Computed values

According to GGA-PBEsol, a 2D slab of SnO (tin(II) oxide) (+1% uniaxial strain in its plane, at right angles to a shortest lattice vector) has a VBM depth below vacuum of 5.45 eV. At the GGA-PBEsol level, NbP (niobium monophosphide) (#194) (started as wurtzite) shows a ρ_calc of 5.448 g/cm3, a mean nearest-neighbour distance of 2.429 Å, a lattice parameter a of 4.207 Å, a c of 4.927 Å and a shortest interatomic distance involving Nb of 2.429 Å. Measurements on NbP (tetragonal, I41md) find a density of 6.54 g/cm³ (theoretical density). According to rev-vdW-DF2, B2CSe (P3m1) has a lowest optical-branch frequency at the BZ center (negative for an imaginary mode) of 166.4 cm^-1. According to SCAN, Pd2Cd (P63/mmc) has a mean density of states in a window of roughly ±0.4 eV centred on EF of 0.585 states/eV per atom. At the GGA-PBE level, HfTiGe2O8 (#82) shows an average volume per atom of 10.2 Å³/atom. At the AM05 level, Ge3P4 (#159) shows a theoretical minimum direct band gap of 0.159 eV. At the rev-vdW-DF2 level, WSeTe (#186) (remark: without LO-TO splitting) shows a highest optical phonon frequency at Γ of 273 cm^-1. According to GGA-PBE, Ga4AlAsPSb3 (Cm) (+1.5% uniaxial strain along [001]) (remark: doubtful: the gap is so narrow that the bands may be crossed or inverted) has a theoretical minimum direct band gap of 0.065 eV. At the GW (G₀W₀@PBE) level, Ga5AlN6 (#156) (+1.2% biaxial strain in the (0001) plane) shows a theoretical minimum direct band gap of 3.219 eV. According to r²SCAN, Ga2BP3 (#44) (at 10 GPa) has an average volume per atom of 15.7 Å³/atom. According to SCAN, a 2D slab of SnPtSe4 has a hole conductivity effective mass (directional harmonic mean) of 0.443 m_0. At the GGA-PBE level, GeZr2TiO8 (#115) shows an effective mass of electrons of 0.40 m_0. At the GGA-PBE level, hexagonal diamond elemental silicon (#194) shows a B0 of 89 GPa. In the lab, Si (diamond, Fd-3m) shows a bulk modulus of 99 GPa. According to PBE+D3(BJ), NbSeTe (#156) (+1.5% biaxial strain in the (0001) plane) has a lattice parameter a of 3.565 Å, a c of 25.30 Å, a ρ_calc of 7.141 g/cm3, a mean nearest-neighbour distance of 2.680 Å, a minimum distance from Nb to its nearest neighbors of 2.597 Å and a maximum first-shell Nb–neighbour separation r_max of 2.802 Å. At the SCAN level, SnGeSi (#44) shows a theoretical E_gap of 0.00 eV. According to r²SCAN, YSbTe4 (P-6m2) (at 3 GPa) has a theoretical E_gap of 0.00 eV. At the GGA-PBE level, TiO2 (P6222) (remark: doubtful) shows a hole conductivity effective mass (directional harmonic mean) of 1.723 m_0. In the lab, TiO2 (anatase, I41/amd) shows a hole mass of 0.8 m_e. At the PET-MAD-S 1.6 (machine-learned potential) level, ordered In0.5Ga0.5P (#156) shows an average volume per atom of 23.0 Å³/atom. At the WC level, CdZn3S2Se2 (#156) (-2.4% biaxial strain in the (0001) plane) shows an effective mass of electrons of 0.11 m_0. According to PET-OMat-S (machine-learned potential), Ga2ScInO6 (#146) (-3% biaxial strain in the (0001) plane, other dimensions held) has an E_strained − E_unstrained of 30.77 meV atom⁻¹ and a mean biaxial stress (tension positive) of -15.51 GPa. According to r²SCAN, ErNi4Ag (#216) (remark: doubtful) has a mean density of states in a window of roughly ±0.2 eV centred on EF of 0.770 states/eV per atom and an electron spin polarization in an energy window around EF of -54.77 %. According to rigid-ion Morse (force field), ordered Mg0.5Zn0.5O (#166) (-0.8% biaxial strain in the (0001) plane) has an E_strained − E_unstrained of 1.411 meV atom⁻¹ and a mean biaxial stress (tension positive) of -3.074 GPa. At the DFT-LDA level, TiTaSi4 (P21/m) (-1% biaxial strain in the (001) plane) shows an average volume per atom of 13.9 Å³/atom. According to GGA-PBEsol, HfZrNb2O8 (#25) (+0.5% biaxial strain in the (001) plane) has a lattice parameter a of 3.570 Å, a lattice constant b of 7.118 Å, a c of 5.047 Å, a ρ_calc of 7.554 g/cm3, a mean nearest-neighbour distance of 2.052 Å and a minimum distance from Nb to its nearest neighbors of 2.023 Å. According to GGA-PBE, TiSi2C3 (#186) (remark: doubtful) has a mean electronic dielectric constant ε∞ of 11.18 and an isotropically averaged refractive index n(λ → ∞) of 3.344. According to PET-OMat-S (machine-learned potential), D023 HfAl3 (I4/mmm) has an E_form of -0.38 eV atom⁻¹. Measurements on it find a formation enthalpy of -148 kJ/mol (powder, 300 K, high-temperature direct drop calorimetry). According to DFT-LDA, L12 PdCu3 (+2% biaxial strain in the (001) plane, other dimensions held) has a mean density of states in a window of roughly ±0.2 eV centred on EF of 0.377 states/eV per atom, a ⟨vF⟩ of 6.908 10⁵ m/s, an E_strained − E_unstrained of 9.747 meV atom⁻¹ and a mean biaxial stress (tension positive) of 7.476 GPa. At the PBE+D3 level, CuBiO3 (#167) (at 6 GPa) shows a theoretical E_gap of 0.00 eV. According to PBE0@PBE, Sn3GeS2Se6 (#164) (+0.8% biaxial strain in the (0001) plane) has a theoretical minimum direct band gap of 1.689 eV. At the EAM (force field) level, ordered W0.25Mo0.75 (#10) (+1.5% uniaxial strain along [100]) shows an E_strained − E_unstrained of 3.419 meV atom⁻¹ and a longitudinal stress in uniaxial tension (+) or compression (−) of 4.570 GPa. According to GGA-PBEsol, ordered Ge0.4Si0.6 (#12) has an average volume per atom of 21.2 Å³/atom. According to PET-OMAD-S (machine-learned potential), ZrMoN2 (P-6m2) (+1% biaxial strain in the (0001) plane) has a lowest optical-branch frequency at the BZ center (negative for an imaginary mode) of 147.1 cm^-1.